SrAg2Ge2 (I4/mmm): theory against experiment

Lattice constant c. Experiment gives 10.85 Å (ThCr2Si2 type). Calculations give 10.67 Å with PBEsol and 10.81 Å with r2SCAN.

Lattice constant a. Measurements give 4.45 Å (ThCr2Si2 type). Calculations give 4.419 Å with PBEsol and 4.458 Å with r2SCAN.

Volume. Measurements give 21.49 Å³/atom (diffraction). Calculations give 20.88 Å³/atom with AM05, 20.81 Å³/atom with SG4, 22.58 Å³/atom with optB88-vdW, 20.85 Å³/atom with PBEsol, 21.5 Å³/atom with r2SCAN, 22.09 Å³/atom with PBE, 22.12 Å³/atom with PET-OMat-S (machine-learned potential), 21.71 Å³/atom with HSE06, 20.14 Å³/atom with LDA, 22.24 Å³/atom with SevenNet-l3i5 (machine-learned potential), 20.82 Å³/atom with PET-OMAD-S (machine-learned potential), 22.14 Å³/atom with rev-vdW-DF2 and 21.48 Å³/atom with r2SCAN+SOC.